Computed values

YScSi2O7 in No. 5 by PBE → formation energy per atom -3.21 eV atom⁻¹
TiNb3Ru4 in Cmmm, +2% uniaxial strain along [100], other dimensions held by PBE → average nearest-neighbour interatomic distance 2.700 angstrom, minimum distance from Nb to its nearest neighbors 2.762 angstrom, longest Nb–neighbour distance in the first coordination sphere 3.423 angstrom
Si3N4 in No. 227, on the lattice of Ge3N4 by PBEsol → calculated E_gap 2.63 eV; vs experiment: unstrained Si3N4 (amorphous): band gap = 5.0 eV (298 K)
intermetallic RuCoNi in No. 156 by WC → near-Fermi-level density of states (DOS, window half-width ≈ 0.2 eV) 1.430 states/eV per atom, Fermi-surface average of v_F 3.003 10⁵ m/s, spin polarization near E_F -19.65 %, largest local spin magnetic moment μ_spin 1.330 μ_B
zinc-blende SnC by RPBE → G_H 80.15 GPa, E_Hill 193.1 GPa, elastic tensor component C11 180.4 GPa, elastic tensor component C12 73.30 GPa, elastic tensor component C44 105.0 GPa
trigonal Te in No. 152, +2% biaxial strain in the (0001) plane, other dimensions held by PBE+D4 → calculated direct gap E_g,dir 0.288 eV; vs experiment: unstrained Te (P3121): band gap = 0.33 eV (0 K)
calomel (HgCl), +1% biaxial strain in the (100) plane by rev-vdW-DF2 → conduction-band effective mass 0.63 m_0
Li2TaNbSe6 (lithium tantalum niobium selenide) in No. 146 by PBE → orientationally averaged effective hole mass (harmonic average) 0.557 m_0
Hf2ZrTiS8 in P-42m, at 5 GPa by GLLB-SC → calculated E_gap 1.48 eV
Ru4PbSi3 (ruthenium lead silicide) in No. 146 by PBEsol → crystal density 10.04 g cm⁻³, average nearest-neighbour interatomic distance 2.442 angstrom, unit-cell parameter a 6.753 angstrom, cell length c 8.745 angstrom, mean bond length between the Pb site and its 13 nearest neighbours 2.846 angstrom
hexagonal InN by optB88-vdW (remark: without LO-TO splitting) → highest phonon wavenumber at q = 0 (without LO–TO splitting) 543 cm^-1; vs experiment: InN (F-43m): highest zone-centre phonon = 457 cm⁻¹ (film, Raman scattering)
Rh2O3 in R-3c, +1% biaxial strain in the (10-10) plane by PBE → conduction-band effective mass 2.51 m_0